1. ScSbO4 (space group No. 82), Lu(Sc), on 1 of 8 sublattice sites: PBE0 theoretical widest gap near the Fermi level 6.208 eV, theoretical gap between filled and empty levels 6.208 eV
2. CoNiSi2(1 0 0) slab (space group No. 31), d_slab = 9.4 Å: GGA-PBEsol density of states within about 0.2 eV of the Fermi level 0.424 states/eV per atom
3. ZrNbC2 (space group R-3m), (11-20) surface, 6.4 Å film: optB88-vdW (remark: doubtful: it includes the strain energy of another functional's geometry) surface energy 3.3 J/m2
4. MgHf2O5(0 0 1) slab (space group No. 63), d_slab = 10.4 Å: r²SCAN surface energy 1.9 J/m2
5. Al3InP4 (space group No. 215): GGA-PBE transverse speed of sound in a polycrystal 3.752 km/s, elastic Debye temperature 442.7 K
6. Ni3Sn3Bi (space group Cm), (010) surface, 8.2 Å film: r²SCAN surface energy 1.0 J/m2
7. CdTe, neutral Cd(Te), 32-atom simulation cell: LDA (remark: doubtful: the moment doesn't fit the electron count, so bands are partly filled on this k-mesh) net spin moment of the cell 0.591 μB, largest spin moment on one atom 0.168 μB
8. wurtzite H4NF(10-10) slab, d_slab = 11.3 Å: LDA surface energy 0.2 J/m2
9. hexagonal MoSi2, neutral H(i), 27-atom simulation cell: GGA-PBE largest shift of a host atom 0.150 Å
10. GeSiO4 (space group P21/c), (001) surface, 9.4 Å film: HSE06@PBE theoretical band gap 4.5 eV
11. CuCr2S4 (space group No. 141), Zn(Cu), on 1 of 4 sublattice sites: GGA-PBE lattice constant a 6.998 Å, lattice constant c 9.890 Å, mean distance from the doped site to its 4 nearest neighbours 2.327 Å, change in volume per atom 1.431 %
12. Fe2CoNi (space group Pmmm), (110) surface, 6.1 Å film: LDA work function 5.0 eV
13. FeCo2Ni5 (space group Pm): GGA-PBE density of states within about 0.4 eV of the Fermi level 1.090 states/eV per atom, spin polarisation near the Fermi level -63.24 %, largest spin moment on one atom 2.627 μB
14. Sc6In2CN (space group No. 225), Ga(In), on 1 of 8 sublattice sites: r²SCAN density of states within about 0.4 eV of the Fermi level 0.318 states/eV per atom
15. InGaAl2N4(1 0 0) slab (space group No. 82), d_slab = 6.9 Å: GGA-PBE mean distance to the nearest neighbour 1.875 Å, distance between the film's outermost nuclei 6.072 Å, shortest distance between two atoms 1.489 Å
16. RbAuS(1 0 0) slab (space group No. 63), d_slab = 6.6 Å: PW91 ionization energy 4.4 eV
17. HgCd2S2Se(11-20) slab (space group No. 156), d_slab = 8.4 Å: PBE+D4 electron affinity 4.4 eV
18. ScGaAl2P4(1 1 0) slab (space group No. 123), d_slab = 5.2 Å: r2SCAN+rVV10 work function 4.8 eV
19. NiO, slab model of the (001) surface, thickness ~8 Å, Cd replacing the outermost Ni atoms: GGA-PBE mean distance to the nearest neighbour 1.991 Å, height between the outermost atoms 7.630 Å, distance from a replaced site to the nearest atom of the rest of the film 2.285 Å
20. CrAlB3 (space group No. 8), Ge(B) (site 2 of 3), on 1 of 18 sublattice sites: PW91 density of states within about 0.4 eV of the Fermi level 0.262 states/eV per atom
21. Nb4TeS3Se4, two-dimensional (2D) nanosheet: GGA-PBE work function 4.9 eV
22. K2RhF6, (10-10) film, about 10 Å thick, with Na for the outermost K: GGA-PBEsol net magnetic moment 0.1 μB/atom
23. HfTiGa4 (space group No. 119), neutral V(Ga) (next to 6 Ga, 4 Hf and 2 Ti), 24-atom simulation cell: GGA-PBE density of states within about 0.4 eV of the Fermi level 0.444 states/eV per atom
24. Sb2SeTe2 (space group Pm), (010) surface, 6.3 Å film: rSCAN theoretical band gap 0.0 eV; vs experimental value: bulk Sb2SeTe2 (alloy, R-3m): band gap 0.38 eV (4.2 K, infrared transmission)
25. InN(11-20) slab, d_slab = 8.8 Å: GGA-PBE surface energy 1.3 J/m2
26. Cs2AgBiBr6 (space group No. 225), K(Ag), on 1 of 4 sublattice sites: GGA-PBEsol lattice constant a 11.33 Å, mean distance from the doped site to its 6 nearest neighbours 2.906 Å, change in volume per atom 3.719 %
27. NbZrO4 (space group No. 115), In(Nb), 1-in-4 doping, with -2.4% equibiaxial strain parallel to (001): GGA-PBE (remark: doubtful: it includes the strain energy of another functional's geometry) substitution energy 0.7 eV
28. Rb2NaCoF6 (space group Fm-3m), (110) surface, 6.1 Å film: PBE+U (remark: doubtful: it includes the strain energy of another functional's geometry) surface energy 0.1 J/m2
29. TiMoN (space group I41md), (110) surface, 5.9 Å film: optB88-vdW density of states within about 0.2 eV of the Fermi level 1.037 states/eV per atom
30. TiPS3 (space group No. 148): HSE03 (remark: doubtful) largest spin moment on one atom 1.060 μB
31. K6CTe (space group No. 12): GGA-PBEsol lattice constant a 9.549 Å, lattice constant b 5.501 Å, density 1.712 g/cm³, mean distance to the nearest neighbour 3.113 Å, mean distance from Te to its 6 nearest neighbours 3.409 Å
32. HfSeS (space group No. 156), two-dimensional (2D) nanosheet, N = 4 layers: PBE+D3(BJ) (remark: doubtful) electron affinity 5.0 eV